DFT results

| formula | space group | system | theory | calculated smallest direct gap [eV] | lab value |
|---|---|---|---|---|---|
| hexagonal ZnIn$_{2}$S$_{4}$ | P6$_{3}$mc | ε = -3% along [1$\bar{1}$00], all other strain components zero | HSE06+D3(BJ)-ATM | 1.009 | unstrained ZnIn2S4 (hexagonal, P63mc): band gap = 2.5 eV (powder, 300 K, UV-Vis diffuse reflectance) |
| wurtzite ZnS | P63mc | -2.4% uniaxial strain along [11-20] | DFT (PBE) | 2.200 | unstrained ZnS (2H, P63mc): band gap = 3.91 eV (2 K, gap at Gamma) |
| wurtzite AlN | P63mc | +2% biaxial strain in the (0001) plane | GW (G0W0 from LDA) | 5.207 | unstrained AlN (2H, P63mc): band gap = 6.2 eV (300 K) |
| ordered Mg$_{0.5}$Zn$_{0.5}$O | P3m1 | biaxially strained by +0.5% in the (0001) plane | DFT (PBE) | 1.818 | Mg0.5Zn0.5O (alloy, P63mc): band gap = 4.5 eV (film) |
| ordered AlP$_{0.375}$As$_{0.625}$ | Pm | - | DFT (PBEsol) | 1.240 | - |
| CdZn$_{5}$S$_{5}$Se | P3m1 | +2% equibiaxial strain in (11$\bar{2}$0), other strain components zero | DFT (PBE) | 1.023 | - |
| ordered Mg$_{0.5}$Cd$_{0.25}$Zn$_{0.25}$S | P3m1 | lattice parameters set to Mg$_{2}$CdZnSe$_{4}$ values | PBE0@PBE | 3.306 | - |
| As$_{2}$Te$_{2}$S | R3m | - | GW (G0W0 from PBE) | 0.364 | - |
| SrZrO3 | Imma | -2.4% biaxial strain in the (001) plane, other dimensions held | DFT (PBEsol) | 3.619 | - |
| Zn$_{3}$S$_{2}$Te | P3m1 | - | HSE06 hybrid DFT | 1.168 | - |
| cubic CsSnBr$_{3}$ | Pm$\bar{3}$m | +1% uniaxial deformation along [110] | DFT (PBEsol) | 0.586 | - |
| B$_{2}$NP | P3m1 | ε = +1% along [1$\bar{1}$00], all other strain components zero | B3PW91 | 2.313 | - |
| ordered W$_{0.5}$Mo$_{0.5}$S$_{1.5}$Se$_{0.5}$ | Cm | biaxially strained by -1.5% in the (100) plane | r2SCAN+rVV10 | 1.398 | - |
| AlBN$_{2}$ | R3m | biaxially strained by -2% in the (0001) plane | HSE06@PBE | 5.368 | - |
| stannite Cu$_{2}$ZnSnS$_{4}$ | - | - | HSE06 hybrid DFT | 1.195 | - |
| CdSnO$_{3}$ | R32 | +2.25% uniaxial deformation along [1$\bar{1}$00] | GW (G0W0 from PBEsol) | 1.458 | unstrained CdSnO3 (Pnma): optical gap = 3.0 eV (at an unstated temperature) |